DFT results

RPBE predicts that kagome-staircase nickel orthovanadate has a K0 of 116 GPa. When Ni3V2O8 (Cmce) is measured, the bulk modulus is 139 GPa (kagome staircase, orthorhombic, 298 K, third-order Birch-Murnaghan fit, hydrostatic data up to 7.6 GPa, synchrotron powder XRD).
optB88-vdW gives half-Heusler HfCoSb (space group F-43m, no. 216) a K0 of 143 GPa.
PBE+D3 gives rocksalt ytterbium(II) sulfide (space group Fm-3m, no. 225) a K0 of 69 GPa. Experiment gives it a bulk modulus of 74 GPa.
revTPSS predicts that rocksalt strontium monoxide (space group Fm-3m, no. 225) has a K0 of 89 GPa. Experimentally, SrO (Fm-3m) has a bulk modulus of 86.7 GPa (rocksalt).
r²SCAN+D4, Reuss's bound, as under hydrostatic pressure predicts that monoclinic zirconium(IV) oxide has a K0 of 162 GPa. Experiment gives ZrO2 (P21/c) a bulk modulus of 187 GPa (single crystal, average of single-crystal elastic constants from Brillouin scattering).
AFQMC, under hydrostatic pressure gives titanite (calcium titanosilicate) (space group C2/c, no. 15) (on the r2SCAN structure) (remark: in a supercell of 16 atoms, carried to the infinite crystal by the RPA) a K0 of 134 GPa. Experimentally, it has a bulk modulus of 131.4 GPa (titanite A2/a, isothermal, high-pressure A2/a phase, fit to data above 3.6 GPa, K' fixed at 4, high-pressure X-ray diffraction).
r²SCAN+D4 gives pentacalcium fluoride triphosphate (space group P63/m, no. 176) a K0 of 98 GPa. When Ca5(PO4)3F (P63/m) is measured, the bulk modulus is 94 GPa (apatite, powder, natural mineral, isotropic compact, extrapolated from high pressure to full density, ultrasonic wave propagation).
HSE06 gives cubic strontium difluoride (space group Fm-3m, no. 225) a K0 of 70 GPa. As measured, it has a bulk modulus of 74 GPa.
RPA gives orthorhombic calcium metastannate (on the r2SCAN structure) a K0 of 172 GPa. In experiments on it, the bulk modulus is 162.6 GPa (single crystal, single-crystal X-ray diffraction under pressure).
r²SCAN+D3 gives B1 rubidium iodide a K0 of 12 GPa. As measured, it has a bulk modulus of 10.6 GPa (300 K).
r²SCANh gives hcp Y (space group P63/mmc) a K0 of 43 GPa. Measurements on it find a bulk modulus of 41.2 GPa (298 K).
PET-OMat, Reuss's bound at 300 K, on a structure that the potential relaxed and DFT didn't gives benitoite (BaTiSi3O9) a K0 of 103 GPa. Experiment gives it a bulk modulus of 117.9 GPa (benitoite, low-pressure hexagonal, single crystal, single-crystal X-ray diffraction compression).
BLYP predicts that antifluorite dimagnesium plumbide has a K0 of 30 GPa. Measurements on it find a bulk modulus of 38.6 GPa (Voigt average from measured stiffnesses).
PBEsol, Reuss's bound at 300 K, on the crystal relaxed again in that predicts that MnP-type NiSi (space group Pnma) has a K0 of 174 GPa. Experiment gives it a bulk modulus of 165 GPa (powder, 300 K, synchrotron X-ray diffraction in a diamond anvil cell).
r²SCAN+D3 gives A15-type V3Ge a K0 of 204 GPa. In the lab, V3Ge (Pm-3n) shows a bulk modulus of 176.7 GPa (A15, 4 K, adiabatic).
PET-OMAD, Reuss's bound at 300 K, on a structure that the potential relaxed and DFT didn't predicts that scheelite-type zirconium orthogermanate has a K0 of 207 GPa. Experiment gives it a bulk modulus of 238 GPa.